Calculated properties

With PET-OMAD-S (machine-learned potential), we obtain for CuGaClBr₃ [P1] a volume per atom of 28 A^3/atom.

Calculations on tetramanganese nitride (Mn₄N) [Pm3̄m] (-0.8% uniaxial strain along [111]) with GGA-PBEsol (remark: doubtful) yield a volume per atom of 10 A^3/atom. Measurements on unstrained Mn4N (Pm-3m) find a volume of 11.57 Å³/atom (diffraction).

With MS1, we obtain for trinickel aluminide (Ni₃Al) [I4/mmm] a volume per atom of 11 A^3/atom.

With GGA-PBEsol, we obtain for TaNbInGe [P3̄m1] a volume per atom of 19 A^3/atom.